First-principles data

formula & symmetry & system & method & remark & result & experiment \\
\hline
alpha-Hg & R$\bar{3}$m & - & optB88-vdW & doubtful: it relaxed to a cell whose proportions differ from the given one's by over 8% & C$_{11}$ 64.30 GPa; C$_{12}$ 57.58 GPa; C$_{13}$ 19.07 GPa; C$_{33}$ 38.81 GPa; C$_{44}$ -13.41 GPa & C11 = 36 GPa (rhombohedral, single crystal, 83 K), C12 = 28.9 GPa (rhombohedral, single crystal, 83 K), C13 = 30.3 GPa (rhombohedral, single crystal, 83 K, adiabatic), C33 = 50.5 GPa (rhombohedral, single crystal, 83 K), C44 = 12.9 GPa (trigonal, single crystal, solid mercury) \\
Sc4InN5 & I4/mmm & +1.5% biaxial strain in the (001) plane & PBEsol & doubtful: the gap is so narrow that the bands may be inverted & conduction-band effective mass 0.25 m0 & - \\
trigonal FePt$_2$Ni & P3m1 & - & PBEsol & - & magnetization M 1.0 μB/atom & - \\
MnCo6Pt & P4/mmm & +1.5% biaxial strain in the (100) plane, other dimensions held & r2SCAN & - & largest local magnetic moment (spin contribution) 3.366 μB & - \\
beta′-AgZn & Pm$\bar{3}$m & - & PBEsol & - & mass per unit volume 9.488 g/cm^3; nearest-neighbor distance averaged over all atoms 2.700 Å; unit-cell parameter a 3.118 Å; average of the 8 shortest interatomic distances from the Ag site 2.700 Å & a = 3.15 Å (β, CsCl type) \\
K5PS4Cl2 & Amm2 & - & PBE & - & calculated band gap 2.8 eV & - \\
monoclinic InGa$_6$AlN$_8$ & Cm & [100] axis strained uniaxially by +3% & PBEsol & - & mean atomic volume 12 Å³/atom & - \\
monoclinic CoNiCu & Cm & -3% [010] uniaxial strain, lateral dimensions fixed & PBEsol & doubtful & strain energy E$_s$ 11.36 meV atom⁻¹ & - \\
Ni2SiO4 & Fd-3m & no spin & PBE & doubtful & ΔE relative to the ferromagnetic (FM) start 807.7 meV per Ni atom & - \\
monoclinic In$_2$GaAlS$_5$O & Cm & - & PBEsol & - & mean atomic volume 19 Å³/atom & - \\
K4PtNi & R-3m & +2% uniaxial strain along [1-100], other dimensions held & PBEsol & - & calculated band gap 0.0 eV & - \\
orthorhombic Zn$_2$SnO$_4$ & Pbam & +0.5% isotropic strain within the (001) plane & PBEsol & - & conduction-band effective mass 0.16 m0 & unstrained Zn2SnO4 (Fd-3m): electron mass = 0.23 m_e \\
stannite CuZn$_2$GaS$_4$ & - & - & PBEsol & - & unit-cell parameter a 5.336 Å; c-axis lattice parameter 10.62 Å; mass per unit volume 4.308 g/cm^3; nearest-neighbor distance averaged over all atoms 2.294 Å & a = 5.363, c = 10.587 Å (299 K, diffraction) \\
monoclinic Ge$_2$Sb$_2$Te$_5$ & Cm & -2% isotropic strain within the (001) plane & PBEsol & - & unit-cell parameter a 13.08 Å; unit-cell parameter b 5.890 Å; c-axis lattice parameter 9.327 Å; mass per unit volume 6.535 g/cm^3; nearest-neighbor distance averaged over all atoms 2.844 Å; shortest bond length from Ge to its first coordination sphere 2.744 Å & unstrained Ge2Sb2Te5 (trigonal, P-3m1): density = 6.441 g/cm³ (X-ray density) \\
tetragonal BaZn$_2$Sn$_2$ & P4/nmm & -1% isotropic strain within the (001) plane & PBEsol & doubtful & DOS within ~0.2 eV of E$_F$ 0.225 states/eV per atom & - \\
tetragonal Hf$_2$ZrNbO$_8$ & P$\bar{4}$m2 & - & optB88-vdW & doubtful & DOS within ~0.4 eV of E$_F$ 0.262 states/eV per atom & - \\
WMoS2Se2 & P-6m2 & -1.5% biaxial strain in the (0001) plane & GFN1-xTB (tight binding) & - & strain energy E$_s$ 5.154 meV atom⁻¹; ⟨σ$_∥$⟩ (tension positive) -3.096 GPa & - \\
trigonal Ge$_2$Ga$_2$Te$_5$ & P$\bar{3}$m1 & - & LDA & - & mean atomic volume 26 Å³/atom & - \\
bct Sn & I4/mmm & +2.4% biaxial strain in (110), no Poisson relaxation & LAK & - & DOS within ~0.2 eV of E$_F$ 0.548 states/eV per atom; ⟨v$_F$⟩ 14.73 10⁵ m/s; ⟨σ$_∥$⟩ (tension positive) 1.498 GPa & - \\
Cd2Ti2P3Cl3 & C2/m & - & PBE+D3(BJ) & without LO-TO splitting & highest Γ-point phonon frequency 368 cm^-1 & - \\
hexagonal SiO$_2$ & P6$_3$22 & +1.5% isotropic strain within the (11$\bar{2}$0) plane & CHGNet 0.3.0 (machine-learned potential) & - & strain energy E$_s$ 3.633 meV atom⁻¹; ⟨σ$_∥$⟩ (tension positive) 2.410 GPa & - \\
hexagonal Tl$_3$Mg & P6$_3$/mmc & - & LDA & - & unit-cell parameter a 6.603 Å; c-axis lattice parameter 5.339 Å; mass per unit volume 10.50 g/cm^3; nearest-neighbor distance averaged over all atoms 3.265 Å; shortest bond length from Mg to its first coordination sphere 3.268 Å; longest Mg–X distance (X = first-shell neighbor) 3.302 Å & - \\
orthorhombic TiYAl$_2$O$_6$ & Imm2 & - & PBE & without LO-TO splitting & highest Γ-point phonon frequency 727 cm^-1 & - \\
rhombohedral Gd$_2$Pd$_6$Ga$_3$Al$_{15}$ & R32 & - & PBE+U & - & mean atomic volume 18 Å³/atom & - \\